{"formula": "trigonal NbSnSSe3", "sg": "No. 156", "xc": "optB88-vdW", "formation energy [eV/atom]": -0.5}
{"formula": "Co3SeSn2Te", "sg": "R3m", "xc": "DFT (PBEsol)", "mean atomic volume [A^3/atom]": 17}
{"formula": "triclinic Hf3WO8", "sg": "No. 1", "xc": "DFT (LDA)", "near-Fermi-level density of states (DOS, window half-width ≈ 0.4 eV) [states/eV per atom]": 0.403}
{"formula": "SbTaN2O", "sg": "Fmmm", "xc": "MACE-MPA-0 (machine-learned potential)", "formation energy [eV/atom]": -0.8}
{"formula": "monoclinic IrPt3Ge2Si2", "sg": "No. 6", "case": "+2% biaxial strain in the (001) plane", "xc": "DFT (PBE)", "near-Fermi-level density of states (DOS, window half-width ≈ 0.2 eV) [states/eV per atom]": 0.284, "energy relative to the unstrained structure [meV/atom]": 10.15, "⟨σ∥⟩ (tension positive) [GPa]": 5.076}
{"formula": "rhombohedral HgMgSe2", "sg": "No. 160", "xc": "r2SCAN+rVV10", "remark": "doubtful: it includes the strain energy of another functional's geometry", "E − E(P3m1) [meV/atom]": 3.27}
{"formula": "rhombohedral CdZnSeTe", "sg": "No. 160", "case": "+1.6% biaxial strain in the (0001) plane", "xc": "revPBE+D3(BJ)", "mean atomic volume [A^3/atom]": 29}
{"formula": "monoclinic Ti2NbMoS8", "sg": "No. 12", "xc": "GFN1-xTB (tight binding)", "near-Fermi-level density of states (DOS, window half-width ≈ 0.4 eV) [states/eV per atom]": 0.927, "modulus of rigidity (Hill average) [GPa]": 17.40, "modulus of elasticity (Hill average) [GPa]": 43.12}
{"formula": "trigonal HgZnS2", "sg": "No. 156", "case": "at 3 GPa", "xc": "DFT (PBEsol)", "(V − V0)/V0 [%]": -4.097}
{"formula": "trigonal BAlP2", "sg": "No. 156", "xc": "MS2", "hole conductivity effective mass (directional harmonic mean) [mₑ]": 0.431}
{"formula": "TaSiGe2", "sg": "P-4m2", "xc": "rVV10", "near-Fermi-level density of states (DOS, window half-width ≈ 0.2 eV) [states/eV per atom]": 0.786}
{"formula": "orthorhombic Ba2YNi4O8", "sg": "No. 65", "xc": "DFT (r2SCAN)", "net magnetic moment μ [μ_B/atom]": 0.3}
{"formula": "tetragonal Y2GaN3", "sg": "No. 139", "xc": "DFT (r2SCAN)", "me* [mₑ]": 0.31}
{"formula": "orthorhombic silver metasilicate (Ag2SiO3)", "sg": "No. 63", "xc": "r2SCAN+rVV10", "remark": "doubtful: it relaxed to a cell whose proportions differ from the given one's by over 8%; without LO-TO splitting", "maximum zone-center phonon frequency (no LO-TO splitting) [cm-1]": 1086}
{"formula": "monoclinic Bi3Se4Br", "sg": "No. 12", "case": "-1.6% uniaxial strain along [010]", "xc": "DFT (PBEsol)", "cell parameter a [Å]": 20.60, "lattice parameter b [Å]": 3.992, "cell parameter along the c axis [Å]": 11.99, "ρ [g cm⁻³]": 7.621, "mean nearest-neighbour distance [Å]": 2.814, "shortest center-to-vertex distance in the Se coordination polyhedron [Å]": 2.724}
{"formula": "tetragonal ZrHfO4", "sg": "No. 115", "xc": "HSE06@PBE", "calculated energy gap [eV]": 6.3}
{"formula": "monoclinic MgZnO2", "sg": "No. 8", "case": "-1% biaxial strain in the (010) plane", "xc": "DFT (PBEsol)", "calculated Eg^dir [eV]": 1.785, "experiment": "MgZnO2 (alloy, P63mc): band gap 4.5 eV (film)"}
{"formula": "orthorhombic SrEuAl8", "sg": "No. 65", "case": "-3% biaxial strain in the (001) plane", "xc": "DFT (PBE)", "maximum atom-resolved spin moment [Bohr magnetons]": 6.536, "energy relative to the unstrained structure [meV/atom]": 15.06, "⟨σ∥⟩ (tension positive) [GPa]": -3.784}
{"formula": "8H-zinc sulfide", "xc": "DFT (r2SCAN)", "me* [mₑ]": 0.20, "experiment": "ZnS (hexagonal (C6v)): electron mass 0.28 m_e (single crystal)"}
{"formula": "orthorhombic copper indium oxide (CuInO2)", "sg": "No. 33", "xc": "DFT (PBE)", "calculated energy gap [eV]": 0.5}
{"formula": "2H-AuAlO2", "sg": "No. 194", "xc": "DFT (PBEsol)", "ρ [g cm⁻³]": 9.601, "mean nearest-neighbour distance [Å]": 1.966, "cell parameter a [Å]": 2.898, "cell parameter along the c axis [Å]": 12.18, "⟨d⟩ from the Au site to its 2 NNs [Å]": 2.097}
{"formula": "orthorhombic Rb2MnS2", "sg": "No. 72", "xc": "DFT (PBEsol)", "mean atomic volume [A^3/atom]": 28, "experiment": "volume 29.44 Å³/atom (diffraction)"}
{"formula": "V4Ni2O9F3", "sg": "Amm2", "xc": "PBE+U", "maximum atom-resolved spin moment [Bohr magnetons]": 1.790}
{"formula": "gamma-indium monoselenide", "sg": "No. 160", "case": "-3% uniaxial strain along [0001], other dimensions held", "xc": "HSE06@PBE", "remark": "doubtful: a single step from semilocal orbitals may not be sound here", "calculated energy gap [eV]": 0.6, "experiment": "unstrained InSe (γ, R3m): band gap 1.25 eV (single crystal, 298 K, PL peak energy, exfoliated multilayer flake about 20 nm thick, photoluminescence)"}
{"formula": "wurtzite lithium chloride", "case": "-1.6% biaxial strain in the (0001) plane", "xc": "DFT (PBEsol)", "wavenumber of the lowest-lying optical phonon at the Brillouin zone centre (negative if imaginary) [cm-1]": 69.05, "ε∞ (isotropic average)": 2.556, "experiment": "unstrained LiCl (NaCl type, Fm-3m): electronic permittivity 2.7 (infrared reflectivity oscillator fit)"}
{"formula": "tetragonal Ni2MnIn", "sg": "No. 123", "xc": "SevenNet-0 (machine-learned potential)", "mean atomic volume [A^3/atom]": 14, "experiment": "Ni2MnIn (Fm-3m): volume 13.96 Å³/atom (diffraction)"}
{"formula": "trigonal In3As2Sb", "sg": "No. 156", "case": "+2.4% shear strain between [1-100] and [0001]", "xc": "DFT (PBEsol)", "mean nearest-neighbour distance [Å]": 2.677, "shortest center-to-vertex distance in the As coordination polyhedron [Å]": 2.633, "longest center-to-vertex distance in the As coordination polyhedron [Å]": 2.680}
{"formula": "hexagonal NdIrAuSi3", "sg": "No. 187", "xc": "MACE-MPA-0 (machine-learned potential)", "formation energy [eV/atom]": -0.4}
{"formula": "monoclinic HfTa3Si4", "sg": "No. 6", "xc": "DFT (PBE)", "mean atomic volume [A^3/atom]": 16}
{"formula": "orthorhombic ScPb2TaO6", "sg": "No. 38", "xc": "AM05", "calculated energy gap [eV]": 2.8}
{"formula": "platinum ditelluride (PtTe2)", "case": "freestanding sheet", "xc": "DFT (r2SCAN)", "ionization potential [eV]": 4.9}
{"formula": "tetragonal Sc3InAlN5", "sg": "No. 107", "case": "+1% biaxial strain in the (110) plane", "xc": "PET-MAD-S 1.6+D3(BJ) (machine-learned potential)", "mean atomic volume [A^3/atom]": 11}